Calculated properties

When MgTiN2 in R-3m, No. 166 is calculated with DFT (r2SCAN), the average volume per atom is 9.8 Å³ per atom.
We ran DFT (r2SCAN) on Fe8C in I4/mmm and found that its average volume per atom is 11.1 Å³ per atom.
We ran r²SCAN+U+rVV10 on Co3Sb4O6F6 in R3, No. 146 and found that its average volume per atom is 14.1 Å³ per atom. Measurements on Co3Sb4O6F6 (I-43m) find a volume of 14.38 Å³/atom (293 K, diffraction).
When Al2O3 in Pna21 is calculated with DFT (r2SCAN), the average volume per atom is 9.0 Å³ per atom. As measured, it has a volume of 9.03 Å³/atom (diffraction).
We ran r²SCAN+rVV10 on Rb2In2As2O in C2/m, No. 12 and found that its average volume per atom is 27.0 Å³ per atom.
We ran r²SCAN+rVV10 on SiTeS in P21/c and found that its average volume per atom is 29.1 Å³ per atom.
When MgHg2Te3 in Cc, No. 9 is calculated with r²SCAN+rVV10, the average volume per atom is 34.3 Å³ per atom.
When Sr2ZnMoO6 in P21/c, No. 14 is calculated with DFT (r2SCAN), the average volume per atom is 12.4 Å³ per atom. As measured, Sr2ZnMoO6 (I4/m) has a volume of 12.46 Å³/atom (diffraction).